Calculated properties

[DFT-r2SCAN] MgCd2S3 (P3m1), (0001) in-plane biaxial strain of -3%: mean atomic volume = 24 A^3/atom
[DFT-HSE06] KSrRhF6 (P312): mean atomic volume = 17 A^3/atom
[DFT-PBEsol] Fe4SbAs (Imma): mean atomic volume = 14 A^3/atom
[DFT-r2SCAN] Cd3Sc3Sb3SeS2 (Cm): mean atomic volume = 31 A^3/atom
[DFT-r2SCAN] BaZrO3 (P63/mmc): mean atomic volume = 15 A^3/atom; vs expt.: BaZrO3 (Pm-3m): volume = 14.73 Å³/atom (diffraction)
[SevenNet-0 (machine-learned potential)] vanadium digermanide (I4/mmm): mean atomic volume = 15 A^3/atom
[DFT-HSE06] VNbC2 (Pmm2): mean atomic volume = 10 A^3/atom
[PET-OMat-S (machine-learned potential)] famatinite-type In3GaAs4 (I-42m): mean atomic volume = 28 A^3/atom
[rVV10] HfPtS3Se (Cm) (remark: doubtful: it relaxed to a cell whose proportions differ from the given one's by over 8%): mean atomic volume = 22 A^3/atom
[DFT (LDA)] Sr2Mg2HfScAu4 (C222): mean atomic volume = 23 A^3/atom
[DFT (LDA)] bismuth scandium oxide (R-3): mean atomic volume = 13 A^3/atom; vs expt.: BiScO3 (C2): volume = 13.73 Å³/atom (diffraction)
[PET-OMat-S (machine-learned potential)] Fe2CoGe (P4/mmm), (100) in-plane biaxial strain of -1%: mean atomic volume = 12 A^3/atom